Relaxed structures from a DFT study of interstitial Au in LiNbO3 (R3c)

They can include metastable forms and reference structures, such as a clean host or a free molecule. Learned potentials proposed many of the starting structures, and made any amorphous part.

A periodic cell (AuLi38Nb38O114, charge +2, atomic moments summing to 0.9 μB), relaxed in r2SCAN with forces of up to 0.14 eV/Å left:
191
Lattice="7.7065 10.3818 4.6279 12.8441 -1.4831 -4.6279 -5.1376 11.8649 -4.6279" pbc="T T T"
Li 7.716 10.381 -9.223
O 8.381 8.941 -7.664
O 6.115 10.493 -7.674
O 8.57 11.663 -7.688
Li 5.125 8.886 -6.933
Li 10.236 8.861 -6.935
Li 7.69 13.319 -6.911
Nb 10.272 5.916 -6.22
Nb 2.57 10.367 -6.156
Nb 7.694 10.369 -6.227
Nb 10.24 14.803 -6.194
O 12.15 3.008 -5.352
O 9.274 4.55 -5.361
O 6.817 5.746 -5.356
O 11.946 5.739 -5.354
O 4.459 7.475 -5.352
O -0.894 10.192 -5.35
O 9.384 10.188 -5.358
O 7.011 11.906 -5.353
O 12.135 11.92 -5.358
O 9.266 13.415 -5.35
O 6.813 14.639 -5.355
O 9.599 7.466 -5.344
O 1.574 9 -5.323
O 6.713 9.002 -5.349
O 11.869 9.021 -5.348
O 4.255 10.21 -5.321
O 1.873 11.924 -5.33
O 4.136 13.472 -5.343
O 11.928 14.656 -5.347
O 9.571 16.332 -5.298
O 11.891 17.949 -5.316
Li -0.009 11.86 -4.652
Li 10.246 2.953 -4.615
Li 2.573 7.402 -4.629
Li 7.709 7.398 -4.632
Li 12.831 7.381 -4.621
Li 10.257 11.846 -4.596
Li 5.131 11.866 -4.614
Li 7.695 16.299 -4.597
Li 12.847 16.314 -4.618
Nb 10.267 0.005 -3.901
Nb 7.71 4.45 -3.91
Nb 12.801 4.374 -3.946
Nb -0.024 8.894 -3.908
Nb 5.155 8.885 -3.905
Nb 10.29 8.897 -3.932
Nb 7.708 13.337 -3.915
Nb -2.615 13.356 -3.947
Nb 2.547 13.357 -3.903
Nb 12.831 13.359 -3.906
Nb 10.268 17.797 -3.929
Nb 15.419 17.774 -3.901
O 5.834 1.533 -3.063
O 3.561 3.07 -3.057
O 6.032 4.26 -3.058
O 13.521 5.992 -3.079
O 3.46 8.706 -3.056
O 10.955 10.437 -3.051
O 16.044 10.451 -3.061
O -1.601 11.937 -3.064
O 0.851 13.192 -3.065
O 1.004 16.418 -3.051
O 8.609 -0.183 -3.001
O 10.96 1.542 -3.04
O 8.705 3.081 -3.043
O 13.8 3.072 -3.016
O 11.159 4.279 -3.043
Au 15.734 5.916 -2.973
O 3.236 5.986 -3.047
O 8.403 5.991 -3.04
O 0.98 7.527 -3.038
O 6.139 7.515 -3.028
O 11.299 7.546 -3.046
O -1.697 8.708 -3.032
O 8.605 8.714 -3.03
O 13.802 8.735 -3.039
O 0.675 10.434 -3.041
O 5.83 10.427 -3.028
O 3.552 11.991 -3.05
O 8.692 11.973 -3.029
O 13.815 11.992 -3.036
O 6.013 13.161 -3.043
O 11.15 13.17 -3.038
O 16.305 13.162 -3.043
O -1.906 14.79 -2.984
O 3.247 14.899 -3.029
O 8.377 14.874 -3.035
O 13.518 14.894 -3.043
O 6.129 16.433 -3.041
O 16.401 16.414 -3.035
O 11.264 16.46 -3.037
O 3.453 17.624 -3.047
O 8.597 17.619 -3.038
O 13.735 17.617 -3.047
O 10.933 19.335 -2.998
Li 2.576 10.371 -2.495
Li 5.128 5.905 -2.368
Li 7.713 1.476 -2.303
Li -0.002 5.923 -2.315
Li 10.285 5.932 -2.303
Li 7.709 10.385 -2.3
Li 12.825 10.39 -2.315
Li -0.017 14.845 -2.289
Li 5.138 14.836 -2.305
Li 10.27 14.841 -2.303
Li 15.404 14.829 -2.298
Li 7.712 19.282 -2.311
Li 15.408 8.92 -1.665
Nb -0.129 11.898 -1.695
Nb -0.018 2.93 -1.623
Nb 5.153 2.921 -1.632
Nb 10.267 2.953 -1.588
Nb 2.558 7.392 -1.645
Nb 7.747 7.445 -1.636
Nb 12.848 7.412 -1.596
Nb 18.027 7.453 -1.575
Nb 5.158 11.893 -1.628
Nb 10.28 11.865 -1.603
Nb 15.414 11.89 -1.608
Nb 2.582 16.32 -1.59
Nb 7.707 16.318 -1.6
Nb 12.844 16.318 -1.595
Nb 5.136 20.739 -1.599
O 1.871 0.039 -0.753
O 4.478 4.504 -0.788
O 4.245 7.234 -0.758
O 1.867 8.973 -0.769
O 4.134 10.504 -0.773
O 1.655 11.818 -0.815
O 1.879 17.881 -0.753
O 4.133 1.595 -0.741
O 1.663 2.78 -0.722
O 6.822 2.783 -0.74
O 9.611 4.518 -0.728
O 1.57 6.044 -0.742
O 6.745 6.029 -0.722
O 11.88 6.055 -0.723
O 9.396 7.238 -0.74
O 14.531 7.381 -0.68
O 7.024 8.938 -0.719
O 12.156 8.96 -0.745
O 17.208 8.957 -0.707
O 14.484 10.43 -0.748
O 9.283 10.496 -0.724
O 19.54 10.483 -0.736
O 6.806 11.678 -0.716
O 11.967 11.675 -0.745
O 17.082 11.681 -0.729
O 4.448 13.407 -0.727
O 9.587 13.394 -0.72
O 14.713 13.4 -0.726
O 1.557 14.978 -0.721
O 6.704 14.95 -0.724
O 11.841 14.953 -0.733
O 4.247 16.14 -0.711
O 9.377 16.124 -0.727
O 7.015 17.85 -0.72
O 4.144 19.387 -0.721
O 1.696 20.623 -0.725
Li 2.592 4.426 -0.043
Li 7.764 4.414 0
Li 5.138 8.945 -0.019
Li 10.283 8.894 0.015
Li 7.703 13.348 0.006
Li 2.574 13.45 0.002
Li 12.835 13.353 -0.002
Li 5.141 17.795 0.023
Li 15.411 8.897 0.422
Nb 2.461 10.564 0.421
Nb 5.25 5.865 0.589
Nb 10.273 5.925 0.72
Nb 7.726 10.365 0.706
Nb 12.841 10.366 0.699
Nb 5.151 14.831 0.71
Nb 10.267 14.811 0.706
O 3.449 5.449 1.465
O 5.703 7.453 1.588
O 10.966 7.474 1.576
O 8.697 8.996 1.576
O 13.837 9.038 1.625
O 3.525 9.318 1.642
O 6.04 10.192 1.594
O 11.18 10.192 1.577
O 8.393 11.912 1.595
O 6.129 13.454 1.586
O 8.594 14.636 1.594
O 5.823 16.363 1.595
Li 7.694 7.404 2.327
Li 10.284 11.847 2.316
Li 5.115 11.873 2.276

A periodic cell (AuLi38Nb38O114, charge +4, atomic moments summing to 0.9 μB), relaxed in r2SCAN with forces of up to 0.15 eV/Å left:
191
Lattice="7.7065 10.3818 4.6279 12.8441 -1.4831 -4.6279 -5.1376 11.8649 -4.6279" pbc="T T T"
O 8.372 8.954 -7.681
O 6.11 10.489 -7.697
O 8.588 11.697 -7.685
Li 10.266 8.878 -7.152
Li 5.104 8.853 -6.968
Li 7.772 13.344 -6.954
Nb 10.296 5.895 -6.26
Nb 7.59 10.41 -6.321
Nb 2.543 10.373 -6.245
Nb 10.288 14.84 -6.227
O 12.187 3.034 -5.379
O 9.293 4.56 -5.37
O 11.956 5.759 -5.362
O 4.467 7.463 -5.356
O 9.564 7.47 -5.412
O 1.585 9.011 -5.362
O 6.736 9.02 -5.363
O 11.863 8.988 -5.37
O 4.258 10.193 -5.37
O 9.367 10.29 -5.421
O 1.906 11.919 -5.356
O 7.001 11.932 -5.375
O 9.267 13.486 -5.361
O 6.814 14.665 -5.356
O 9.599 16.398 -5.376
O 11.838 17.927 -5.352
O 6.823 5.738 -5.34
O -0.877 10.21 -5.333
O 12.158 11.906 -5.348
O 4.161 13.465 -5.342
O 11.954 14.651 -5.338
Li 10.313 2.986 -4.689
Li 7.709 7.38 -4.663
Li 12.841 7.402 -4.702
Li 7.719 16.313 -4.653
Li 2.575 7.398 -4.631
Li 0.009 11.858 -4.62
Li 5.13 11.854 -4.585
Li 10.277 11.943 -4.635
Li 12.852 16.315 -4.613
Nb 10.174 9.015 -4.219
Nb 10.218 -0.042 -4.017
Nb 7.671 4.34 -3.988
Nb 12.945 4.444 -3.987
Nb 5.113 8.944 -3.977
Nb 0.014 8.886 -3.909
Nb 7.725 13.349 -3.918
Nb 12.853 13.349 -3.925
Nb -2.566 13.368 -3.9
Nb 2.557 13.353 -3.905
Nb 10.28 17.761 -3.896
Nb 15.406 17.772 -3.906
O 8.606 -0.173 -3.054
O 5.819 1.535 -3.054
O 10.983 1.514 -3.054
O 11.199 4.186 -3.128
O 8.461 5.991 -3.094
O 6.164 7.527 -3.08
O -1.672 8.708 -3.06
O 13.712 8.743 -3.081
O 5.828 10.428 -3.052
O 8.706 11.975 -3.055
O 13.852 11.981 -3.05
O 3.261 14.91 -3.075
O 1 16.439 -3.05
O 6.114 16.427 -3.063
O 16.403 16.416 -3.051
O 8.569 17.61 -3.079
O 10.947 19.331 -3.051
O 3.588 3.08 -3.044
O 8.706 3.074 -3.05
O 13.861 3.09 -3.047
O 6.053 4.277 -3.035
O 3.271 5.99 -3.044
O 13.498 6.003 -3.042
O 1.017 7.527 -3.042
O 11.183 7.545 -3.05
O 3.479 8.722 -3.044
O 8.668 8.708 -3.032
O 10.92 10.335 -3.023
O 0.69 10.435 -3.044
O 16.102 10.424 -3.045
O -1.576 11.99 -3.04
O 3.57 11.994 -3.044
O 11.169 13.119 -3.05
O 16.313 13.149 -3.043
O 0.887 13.171 -3.033
O 6.034 13.159 -3.043
O -1.875 14.905 -3.028
O 8.393 14.882 -3.044
O 13.529 14.872 -3.029
O 11.26 16.416 -3.027
O 3.453 17.638 -3.049
O 13.723 17.594 -3.043
Li 0.014 5.922 -2.353
Li 12.815 10.447 -2.366
Li 7.675 1.472 -2.289
Li 5.128 5.907 -2.322
Li 15.431 5.907 -2.3
Li 2.569 10.398 -2.34
Li 7.716 10.408 -2.338
Li 0 14.841 -2.305
Li 5.134 14.826 -2.303
Li 10.287 14.813 -2.299
Li 15.429 14.819 -2.345
Li 7.73 19.272 -2.303
Au 10.275 5.962 -2.178
Nb 10.339 2.787 -1.694
Nb 7.554 7.479 -1.659
Nb 12.98 7.556 -1.708
Li 10.26 8.941 -1.68
Nb 0.023 2.967 -1.609
Nb 5.134 2.955 -1.593
Nb 2.607 7.43 -1.627
Nb 18.004 7.374 -1.617
Nb 15.408 11.813 -1.646
Nb 0.01 11.876 -1.621
Nb 5.171 11.892 -1.622
Nb 10.273 11.879 -1.613
Nb 2.561 16.303 -1.598
Nb 7.728 16.311 -1.595
Nb 12.858 16.297 -1.592
Nb 5.14 20.776 -1.523
O 9.602 4.566 -0.866
O 11.799 6.059 -0.854
O 14.409 10.467 -0.757
O 1.88 0.068 -0.697
O 4.153 1.604 -0.711
O 1.694 2.789 -0.726
O 6.828 2.765 -0.746
O 4.478 4.517 -0.73
O 1.611 6.045 -0.735
O 6.745 6.054 -0.739
O 4.275 7.242 -0.746
O 14.508 7.264 -0.712
O 9.369 7.389 -0.696
O 1.892 8.948 -0.731
O 12.053 8.923 -0.74
O 6.982 8.975 -0.727
O 17.293 8.957 -0.744
O 9.328 10.424 -0.749
O 4.151 10.501 -0.73
O 19.561 10.508 -0.744
O 1.675 11.687 -0.736
O 6.836 11.68 -0.738
O 11.955 11.656 -0.749
O 17.087 11.689 -0.735
O 4.459 13.396 -0.73
O 9.589 13.381 -0.717
O 14.727 13.379 -0.727
O 1.567 14.94 -0.734
O 11.849 14.932 -0.736
O 6.708 14.956 -0.746
O 4.24 16.126 -0.74
O 9.394 16.123 -0.727
O 1.887 17.851 -0.736
O 7.038 17.852 -0.736
O 4.149 19.392 -0.708
O 1.673 20.578 -0.728
Li 2.608 4.429 0.001
Li 7.69 4.434 -0.035
Li 5.133 8.899 0.037
Li 15.42 8.891 0.041
Li 12.809 13.326 -0.001
Li 2.568 13.354 -0.008
Li 7.704 13.367 0.01
Li 5.147 17.787 0.001
Li 10.29 8.919 0.408
Nb 2.647 10.376 0.632
Nb 5.136 5.921 0.708
Nb 7.723 10.399 0.724
Nb 12.841 10.391 0.704
Nb 5.143 14.821 0.702
Nb 10.295 14.83 0.719
Nb 10.273 5.946 0.795
O 3.471 5.758 1.585
O 5.819 7.486 1.58
O 10.98 7.467 1.624
O 3.548 9.019 1.579
O 8.719 9.031 1.608
O 13.845 9.019 1.573
O 6.05 10.203 1.587
O 11.187 10.19 1.618
O 8.42 11.923 1.58
O 6.15 13.471 1.57
O 8.616 14.646 1.579
O 5.827 16.373 1.574
Li 7.707 7.434 2.33
Li 5.173 11.866 2.283
Li 10.296 11.869 2.319
Li 7.713 10.382 4.6

A periodic cell (AuLi38Nb38O114, charge +5), relaxed in r2SCAN with forces of up to 0.10 eV/Å left:
191
Lattice="7.7065 10.3818 4.6279 12.8441 -1.4831 -4.6279 -5.1376 11.8649 -4.6279" pbc="T T T"
O 8.36 8.959 -7.683
O 6.099 10.509 -7.697
O 8.58 11.697 -7.687
Li 10.253 8.875 -7.169
Li 5.094 8.852 -6.998
Li 7.771 13.348 -6.96
Nb 10.285 5.895 -6.266
Nb 2.513 10.38 -6.261
Nb 7.579 10.419 -6.332
Nb 10.286 14.847 -6.23
O 9.281 4.56 -5.381
O 11.951 5.768 -5.374
O 4.454 7.465 -5.362
O 9.558 7.473 -5.42
O 1.585 9.016 -5.361
O 6.726 9.024 -5.367
O 11.857 8.988 -5.362
O 4.253 10.206 -5.377
O 9.358 10.295 -5.421
O 1.902 11.924 -5.356
O 6.994 11.939 -5.379
O 12.15 11.909 -5.35
O 9.258 13.492 -5.365
O 6.807 14.672 -5.357
O 9.601 16.406 -5.378
O 11.835 17.935 -5.351
O 12.152 3.045 -5.328
O 6.82 5.745 -5.33
O -0.881 10.205 -5.346
O 4.16 13.469 -5.342
O 11.944 14.657 -5.335
Li 10.27 2.981 -4.71
Li 7.694 7.395 -4.726
Li 12.841 7.41 -4.716
Li 7.736 16.3 -4.658
Li 2.562 7.391 -4.639
Li -0.001 11.857 -4.621
Li 5.125 11.873 -4.583
Li 10.275 11.952 -4.642
Li 12.848 16.321 -4.612
Nb 10.156 9.019 -4.233
Nb 10.204 -0.036 -4.034
Nb 7.656 4.325 -4.006
Nb 12.967 4.474 -4.012
Nb 5.085 8.982 -4.022
Nb 0.002 8.89 -3.913
Nb -2.573 13.368 -3.904
Nb 2.548 13.357 -3.9
Nb 7.726 13.354 -3.921
Nb 12.847 13.352 -3.926
Nb 10.273 17.763 -3.893
Nb 15.398 17.774 -3.91
O 8.606 -0.156 -3.054
O 5.818 1.543 -3.057
O 10.987 1.565 -3.089
O 11.123 4.377 -3.064
O 8.493 5.975 -3.076
O 6.13 7.507 -3.108
O -1.681 8.712 -3.066
O 13.708 8.753 -3.084
O 5.827 10.419 -3.052
O 8.703 11.976 -3.055
O 13.847 11.982 -3.054
O 3.254 14.917 -3.077
O 0.993 16.44 -3.052
O 16.398 16.419 -3.055
O 8.561 17.606 -3.077
O 3.443 17.651 -3.051
O 10.942 19.34 -3.057
O 3.581 3.081 -3.043
O 8.71 3.09 -3.047
O 13.812 3.116 -3.029
O 6.052 4.281 -3.033
O 3.252 5.989 -3.038
O 13.494 6.016 -3.04
O 1.011 7.535 -3.043
O 11.175 7.508 -3.033
O 3.472 8.728 -3.048
O 8.656 8.699 -3.044
O 10.912 10.319 -3.021
O 0.678 10.443 -3.049
O 16.102 10.427 -3.048
O -1.585 11.996 -3.038
O 3.571 11.997 -3.047
O 11.163 13.116 -3.049
O 0.883 13.176 -3.029
O 6.033 13.152 -3.043
O 16.305 13.152 -3.048
O -1.897 14.917 -3.035
O 8.391 14.883 -3.043
O 13.522 14.872 -3.025
O 6.107 16.403 -3.039
O 11.255 16.42 -3.024
O 13.719 17.594 -3.044
Li 0.001 5.944 -2.373
Li 2.554 10.417 -2.354
Li 12.804 10.457 -2.382
Li 15.427 14.823 -2.364
Li 7.665 1.482 -2.284
Li 5.09 5.883 -2.329
Li 15.433 5.905 -2.292
Li 7.714 10.405 -2.333
Li -0.013 14.841 -2.308
Li 5.124 14.814 -2.296
Li 10.287 14.816 -2.298
Li 7.719 19.27 -2.305
Au 10.275 5.946 -2.129
Nb 10.337 2.768 -1.704
Nb 7.486 7.465 -1.736
Nb 12.994 7.582 -1.715
Li 10.257 8.949 -1.698
Nb 15.401 11.807 -1.659
Nb 0.007 2.988 -1.595
Nb 5.13 2.955 -1.594
Nb 18 7.372 -1.623
Nb 2.614 7.455 -1.645
Nb 0.002 11.875 -1.618
Nb 5.175 11.895 -1.627
Nb 10.264 11.88 -1.617
Nb 2.552 16.305 -1.597
Nb 7.728 16.303 -1.586
Nb 12.849 16.297 -1.59
Nb 5.131 20.778 -1.526
O 9.446 7.262 -0.856
O 9.602 4.565 -0.839
O 11.8 6.042 -0.841
O 4.269 7.248 -0.752
O 14.405 10.465 -0.761
O 11.952 11.656 -0.753
O 1.876 0.073 -0.703
O 4.146 1.609 -0.71
O 1.679 2.802 -0.723
O 6.824 2.764 -0.746
O 4.475 4.523 -0.737
O 1.601 6.064 -0.717
O 6.742 6.055 -0.739
O 14.502 7.265 -0.706
O 7.026 8.949 -0.73
O 12.042 8.923 -0.736
O 1.885 8.953 -0.731
O 17.294 8.969 -0.746
O 9.335 10.415 -0.748
O 4.151 10.496 -0.733
O 19.556 10.517 -0.745
O 1.671 11.688 -0.739
O 6.837 11.663 -0.74
O 17.078 11.699 -0.742
O 4.46 13.393 -0.729
O 9.581 13.375 -0.709
O 14.716 13.374 -0.726
O 1.559 14.945 -0.734
O 6.71 14.949 -0.738
O 11.843 14.935 -0.729
O 4.234 16.126 -0.743
O 9.395 16.118 -0.723
O 7.038 17.849 -0.737
O 1.878 17.855 -0.739
O 4.146 19.395 -0.711
O 1.669 20.582 -0.732
Li 2.612 4.429 -0.003
Li 7.672 4.437 -0.029
Li 5.153 8.898 0.039
Li 15.418 8.888 0.038
Li 12.79 13.327 -0.005
Li 2.56 13.359 -0.021
Li 7.692 13.36 0.02
Li 5.143 17.79 -0.001
Li 10.325 8.944 0.405
Nb 2.659 10.378 0.62
Nb 5.133 5.919 0.703
Nb 7.731 10.399 0.726
Nb 12.835 10.407 0.697
Nb 5.136 14.826 0.702
Nb 10.281 14.826 0.723
Nb 10.279 5.924 0.836
O 3.46 5.757 1.576
O 5.808 7.488 1.578
O 10.975 7.472 1.609
O 3.54 9.024 1.582
O 8.735 9.016 1.588
O 13.845 9.026 1.572
O 6.052 10.194 1.576
O 11.19 10.197 1.62
O 8.406 11.923 1.591
O 6.146 13.481 1.579
O 8.604 14.657 1.597
O 5.821 16.38 1.569
Li 7.7 7.439 2.322
Li 5.182 11.865 2.266
Li 10.285 11.874 2.325
Li 7.709 10.386 4.59

A periodic cell (AuLi16Nb16O48, charge +3), relaxed in r2SCAN with forces of up to 0.39 eV/Å left:
81
Lattice="-5.1376 -8.8986 0 -10.2753 0 0 -5.1376 -2.9662 -9.2559" pbc="T T T"
Li -7.79 -7.323 -9.201
Nb -12.779 -10.185 -8.78
Nb -15.363 -5.828 -8.788
Nb -10.442 -6.05 -8.594
Nb -17.951 -10.286 -8.493
O -6.45 -2.771 -7.824
O -14.163 -11.171 -7.663
O -9.325 -7.312 -7.697
O -12.103 -6.11 -7.687
O -9.324 -10.524 -7.592
O -12.278 -8.804 -7.64
O -17.308 -8.716 -7.647
O -14.599 -7.172 -7.632
O -6.923 -5.829 -7.626
O -14.782 -4.434 -7.606
Au -7.951 -4.031 -7.6
O -11.772 -2.752 -7.646
O -9.804 -4.687 -7.357
Li -12.868 -4.37 -7.002
Li -10.314 -8.888 -6.913
Li -15.559 -8.66 -6.803
Li -15.546 -5.794 -6.264
Nb -12.943 -7.349 -6.204
Nb -7.826 -7.31 -6.214
Nb -5.142 -2.891 -6.188
Nb -10.384 -2.941 -6.107
O -11.039 -10.277 -5.364
O -16.153 -10.223 -5.392
O -13.945 -8.744 -5.396
O -16.356 -7.425 -5.376
O -8.788 -8.702 -5.348
O -11.28 -7.532 -5.33
O -13.718 -5.839 -5.316
O -11.37 -4.337 -5.298
O -6.083 -4.305 -5.271
O -13.734 -3.085 -5.334
O -8.46 -5.864 -5.227
O -8.758 -3.074 -5.127
Li -7.754 -10.276 -4.656
Li -12.91 -10.327 -4.64
Li -10.34 -5.895 -4.63
Li -5.236 -5.91 -4.215
Nb -15.456 -8.838 -3.919
Nb -10.319 -8.832 -3.936
Nb -12.923 -4.381 -3.923
Nb -7.732 -4.394 -3.869
O -6.882 -9.055 -3.132
O -4.22 -1.324 -3.068
O -12.024 -9.031 -3.036
O -14.777 -7.292 -3.001
O -9.689 -7.313 -3.021
O -11.938 -5.766 -3.011
O -6.757 -5.776 -2.97
O -4.313 -4.573 -2.967
O -12.215 -2.879 -3.037
O -7.048 -2.863 -2.987
O -9.342 -1.26 -3.007
O -9.404 -4.609 -2.942
Li -7.776 -7.409 -2.507
Li -10.288 -2.886 -2.467
Li -12.891 -7.38 -2.287
Li -5.192 -2.89 -2.33
Nb -2.661 -1.439 -1.667
Nb -5.101 -5.874 -1.598
Nb -10.426 -5.849 -1.646
Nb -7.687 -1.345 -1.637
O -8.411 -8.731 -0.889
O -8.752 -2.796 -0.779
O -11.232 -1.583 -0.773
O -13.526 -8.785 -0.671
O -11.301 -7.258 -0.714
O -6.113 -7.287 -0.721
O -13.759 -6.055 -0.667
O -5.958 -4.421 -0.69
O -11.094 -4.346 -0.698
O -3.676 -2.755 -0.708
O -6.085 -1.619 -0.656
O -8.725 -6.048 -0.615
Li -10.317 -8.826 -0.087
Li -15.38 -8.843 -0.004
Li -7.821 -4.365 -0.021

A periodic cell (AuLi16Nb16O48, charge +5), relaxed in r2SCAN:
81
Lattice="-5.1376 -8.8986 0 -10.2753 0 0 -5.1376 -2.9662 -9.2559" pbc="T T T"
Li -12.77 -7.46 -8.66
Nb -17.946 -10.404 -8.541
Nb -12.788 -10.4 -8.507
Nb -15.375 -5.983 -8.515
Nb -10.26 -5.926 -8.51
O -14.504 -10.577 -7.716
O -9.249 -7.323 -7.708
O -6.777 -6.172 -7.656
O -14.69 -4.412 -7.707
O -9.58 -4.388 -7.656
O -9.353 -10.538 -7.639
O -17.227 -8.89 -7.629
O -12.158 -8.875 -7.568
O -14.368 -7.29 -7.576
O -11.893 -6.162 -7.572
O -11.867 -2.887 -7.626
O -6.664 -2.86 -7.645
Li -7.668 -4.484 -7.522
Li -15.293 -8.925 -6.955
Li -10.282 -8.84 -6.952
Li -12.854 -4.547 -6.947
Nb -7.637 -7.54 -6.306
Nb -10.355 -2.965 -6.295
Nb -5.03 -2.893 -6.306
Nb -12.817 -7.435 -6.103
O -16.076 -10.314 -5.35
O -8.685 -8.827 -5.354
O -8.481 -5.919 -5.424
O -6.013 -4.439 -5.413
O -8.539 -3.051 -5.408
O -10.927 -10.427 -5.284
O -13.848 -8.78 -5.274
O -11.134 -7.661 -5.276
O -16.347 -7.575 -5.284
O -13.461 -5.863 -5.283
O -11.178 -4.305 -5.29
O -13.682 -3.167 -5.342
Li -12.807 -10.3 -4.673
Li -15.292 -6.008 -4.671
Li -10.341 -5.997 -4.68
Li -12.809 -1.506 -4.571
Nb -7.669 -4.474 -4.537
Nb -15.439 -8.996 -3.916
Nb -10.137 -8.918 -3.922
Nb -12.867 -4.381 -3.914
O -11.918 -9.154 -3.044
O -6.812 -9.107 -3.018
O -9.563 -7.389 -2.981
O -14.75 -7.343 -3.042
O -11.781 -5.804 -3.04
O -6.813 -5.765 -2.978
O -9.242 -4.578 -2.98
O -4.212 -4.641 -2.982
O -7 -3.065 -2.979
O -12.125 -2.903 -3.018
O -9.268 -1.363 -2.971
O -4.103 -1.4 -3.011
Li -12.814 -7.436 -2.526
Li -7.698 -7.501 -2.295
Li -5.053 -2.973 -2.309
Li -10.289 -2.936 -2.304
Au -7.689 -4.469 -1.76
Nb -4.987 -6.084 -1.631
Nb -10.428 -5.995 -1.636
Nb -2.541 -1.505 -1.572
Nb -7.62 -1.32 -1.641
O -13.548 -8.826 -0.686
O -8.317 -8.831 -0.706
O -11.251 -7.382 -0.696
O -6.087 -7.285 -0.692
O -13.657 -6.106 -0.685
O -8.542 -5.989 -0.732
O -5.946 -4.459 -0.73
O -10.912 -4.448 -0.691
O -8.57 -2.961 -0.743
O -3.58 -2.85 -0.704
O -11.139 -1.738 -0.697
O -6.041 -1.686 -0.685
Li -2.564 -4.396 -0.017
Li -10.291 -0.08 -0.023
Li -5.032 -0.031 -0.017

A periodic cell (AuLi16Nb16O48, charge +3), relaxed in r2SCAN with forces of up to 0.37 eV/Å left:
81
Lattice="-5.1376 -8.8986 0 -10.2753 0 0 -5.1376 -2.9662 -9.2559" pbc="T T T"
Li -5.167 -2.979 -9.176
Li -10.303 -2.972 -8.812
Nb -12.878 -10.434 -8.558
Nb -15.426 -5.966 -8.575
Nb -17.978 -10.422 -8.539
Nb -10.289 -5.915 -8.493
O -9.38 -10.622 -7.68
O -17.306 -8.864 -7.688
O -12.165 -8.886 -7.726
O -14.461 -7.374 -7.699
O -9.311 -7.312 -7.703
O -11.98 -6.175 -7.728
O -6.837 -6.154 -7.707
O -14.74 -4.45 -7.681
O -6.721 -2.888 -7.707
O -14.525 -10.62 -7.613
O -9.575 -4.431 -7.598
O -11.858 -2.836 -7.594
Li -10.28 -8.959 -7.142
Li -15.454 -8.973 -7.002
Li -12.841 -4.484 -6.971
Li -7.676 -4.476 -6.967
Nb -12.944 -7.463 -6.345
Nb -7.671 -7.456 -6.279
Nb -5.14 -3.026 -6.25
Nb -10.264 -2.994 -6.152
O -11 -10.372 -5.405
O -13.847 -8.838 -5.354
O -8.699 -8.831 -5.4
O -16.31 -7.633 -5.362
O -11.194 -7.584 -5.43
O -13.507 -5.93 -5.45
O -8.396 -5.93 -5.362
O -11.257 -4.412 -5.368
O -6.149 -4.385 -5.389
O -16.154 -10.369 -5.311
O -13.766 -3.212 -5.342
O -8.607 -3.167 -5.286
Li -15.385 -5.951 -4.694
Li -2.628 -1.549 -4.689
Li -10.28 -5.946 -4.625
Li -7.676 -1.567 -4.585
Nb -10.357 -8.833 -4.192
Nb -15.372 -8.982 -3.986
Nb -7.71 -4.579 -3.971
Nb -12.796 -4.517 -3.965
O -4.153 -4.976 -3.176
O -6.851 -9.097 -3.067
O -11.792 -5.883 -3.073
O -6.703 -5.877 -3.06
O -6.98 -2.941 -3.09
O -4.232 -1.384 -3.058
O -11.887 -9.151 -3.012
O -14.726 -7.496 -2.993
O -9.632 -7.494 -3.029
O -9.358 -4.709 -3.036
O -12.222 -2.963 -3.016
O -9.284 -1.419 -3.045
Li -12.8 -7.449 -2.368
Li -7.755 -7.4 -2.349
Li -10.246 -3.057 -2.336
Au -5.156 -2.965 -2.221
Nb -5.096 -6.113 -1.664
Nb -2.46 -1.405 -1.707
Li -10.308 -8.914 -1.643
Nb -10.298 -5.96 -1.612
Nb -7.766 -1.442 -1.557
O -5.829 -4.366 -0.898
O -3.655 -2.868 -0.854
O -8.719 -2.882 -0.752
O -8.514 -8.924 -0.734
O -13.629 -8.829 -0.738
O -11.247 -7.405 -0.738
O -6.156 -7.36 -0.746
O -8.614 -6.188 -0.75
O -13.751 -6.135 -0.711
O -10.979 -4.428 -0.749
O -11.186 -1.678 -0.714
O -6.167 -1.435 -0.493
Li -12.872 -4.475 -0.059
Li -7.716 -4.501 -0.129
